First-principles data

We ran DFT (PBEsol) on O2PrRb (R-3m) and found that its average volume per atom is 18.1 Å3/atom.
When S5Sn3Te3Zr (P3m1) (at 1.5 GPa) is calculated with r²SCAN+D3(BJ), the average volume per atom is 25.1 Å3/atom.
We ran DFT (PBEsol) on GaNbO4 (P1) (ordered, space group P1, 62% unlike pairs) (remark: doubtful: it relaxed to a cell whose proportions differ from the given one's by over 8%) and found that its ΔE relative to the C2/m configuration is 70.62 meV per atom.
When AuCN (R3m) is calculated with DD-PBE0, the computed bandgap is 4.48 eV.
We ran hybrid DFT (HSE06) on Ge2Ir6Si (P-62m) (remark: doubtful: it includes the strain energy of another functional's geometry) and found that its formation energy is -0.18 eV/atom.
We ran DFT (r2SCAN) on Zr3Pt4Ge4 (Immm) (on the lattice of Zr3Ni4Ge4) and found that its mean density of states in a window of roughly ±0.4 eV centred on EF is 0.252 states/eV per atom.
We ran PET-OMAD-S (machine-learned potential) on HgPb3S4 (P1) and found that its bulk modulus is 41 GPa.
When Ti3Sn (Pm-3m) (+2.25% shear strain between [110] and [001]) is calculated with DFT (PBEsol) (remark: doubtful), the average vF is 1.910 10⁵ m/s.
When AuNi2Sn4 (R-3m) (at 4 GPa) is calculated with DFT (r2SCAN), the a-axis length is 4.188 angstrom, the c is 26.32 angstrom, the volumetric mass density is 9.833 g/cm^3, the mean NN distance is 2.609 angstrom, the shortest bond length from Ni to its first coordination sphere is 2.572 angstrom and the largest Ni–ligand distance in the first coordination shell is 2.677 angstrom. Experiment gives AuNi2Sn4 (R-3m) at ambient pressure a = 4.226 Å (diffraction).
We ran optB86b-vdW on CuSiZr (P63/mmc) and found that its mean density of states in a window of roughly ±0.2 eV centred on EF is 0.485 states/eV per atom.
When YScN2 (C2/m) is calculated with DFT (r2SCAN) (remark: doubtful), the me* is 0.23 mₑ.
When ClGaSe (Pmmn) is calculated with r²SCAN+D3(BJ), the lowest photon energy hν with α ≥ 10 μm⁻¹ is 2.646 eV, the spectral reflectance at 589 nm is 24.59 %, the 589 nm refractive index is 2.964, the extinction coefficient κ (λ = 589 nm) is 0.093, the 193 nm refractive index is 2.293 and the extinction coefficient κ (λ = 193 nm) is 1.467.
When Ca5Pt2Sn (I4/mcm) is calculated with SevenNet-l3i5 (machine-learned potential), the lowest Γ-point phonon frequency excluding acoustic modes (imaginary reported as negative) is 52.63 cm-1.
We ran r²SCAN+D3(BJ) on Y2GeBr2 (P-3m1) and found that its direction-averaged hole mass mh (harmonic mean) is 0.568 mₑ.
When ScTiP2 (R-3m) (on the lattice of ScHfP2) is calculated with PBEsol+DMFT, the largest local d moment surviving at long times in the paramagnet is 0.185 Bohr magnetons, the highest instantaneous on-site magnetic moment of the d electrons is 1.575 Bohr magnetons and the quasiparticle mass enhancement factor m*/mb is 1.175.
We ran DFT (r2SCAN) on V9Nb2 (C2/m) (at 3 GPa) and found that its mean density of states in a window of roughly ±0.4 eV centred on EF is 1.509 states/eV per atom.
We ran MACE-MPA-0 (machine-learned potential) on CrLiO2 (C2/m) (under biaxial strain of -0.75% in the (001) plane) (remark: doubtful) and found that its average volume per atom is 9.2 Å3/atom. As measured, unstrained CrLiO2 (R-3m) has a volume of 8.76 Å³/atom (diffraction).
We ran DFT (r2SCAN) on NaAgPbSe2 (P2/c) and found that its a-axis length is 7.301 angstrom, its cell length b is 4.923 angstrom, its c is 7.805 angstrom, its volumetric mass density is 5.983 g/cm^3, its mean NN distance is 2.657 angstrom and its conventional-cell β is 101.0 deg.
We ran DFT (PBEsol) on Ti4TaC5 (I4/m) (on the lattice of Zr4TaC5) and found that its bulk modulus is 113 GPa.
We ran AM05 on SnC9Si2 (P-4m2) (+1.2% uniaxial strain along [110]) and found that its computed bandgap is 0.00 eV.
We ran rVV10 on C16H4I4N4 (P-1) (at 1.5 GPa) and found that its direction-averaged hole mass mh (harmonic mean) is 0.729 mₑ.
When ZrCrNb2C4 (C2/m) is calculated with MACE-MPA-0 (machine-learned potential) (remark: without LO-TO splitting), the top zone-centre optical mode is 669 cm-1.
When C6H6AlIO2 (P-1) is calculated with vdW-DF2 (remark: doubtful: it includes the strain energy of another functional's geometry), the formation energy is -0.55 eV/atom.
When C2NiO6Pb (R-3m) is calculated with hybrid DFT (HSE06), the maximum atom-resolved spin moment is 1.772 Bohr magnetons.